Computed values

Q: What does DFT (r2SCAN) give for MnNi2As (space group P4/mmm) (remark: doubtful)?
A: The cell volume per atom is 12.2 A^3/atom.

Experimentally, ZnTe (P63mc) has a volume of 27.59 Å³/atom (diffraction).
Task: estimate the CHGNet 0.3.0 (machine-learned potential) result for wurtzite ZnTe (space group P63mc).
Answer: cell volume per atom 29.6 A^3/atom

Q: What does DFT (r2SCAN) give for CaLa2TiO6 (space group R-3)?
A: The cell volume per atom is 13.7 A^3/atom.

Q: What does MACE-MPA-0 (machine-learned potential) give for Co2NiIn (space group P4/mmm) (remark: doubtful: it relaxed to a cell whose proportions differ from the given one's by over 8%)?
A: The cell volume per atom is 13.2 A^3/atom.

Task: estimate the vdW-DF3-opt1 result for BaAgSeF (space group P4/nmm).
Answer: cell volume per atom 21.6 A^3/atom

Q: What does PET-OMAD-S (machine-learned potential) give for hexagonal ScAuGa (space group P$\bar{6}$2m)?
A: The cell volume per atom is 17.8 A^3/atom.

In the lab, NiSi (Pnma) shows a volume of 12.09 Å³/atom (diffraction).
Task: estimate the DFT (r2SCAN) result for orthorhombic NiSi (space group Pmmn).
Answer: cell volume per atom 11.3 A^3/atom

Q: What does SevenNet-l3i5 (machine-learned potential) give for SmOF (space group R-3m)?
A: The cell volume per atom is 14.6 A^3/atom.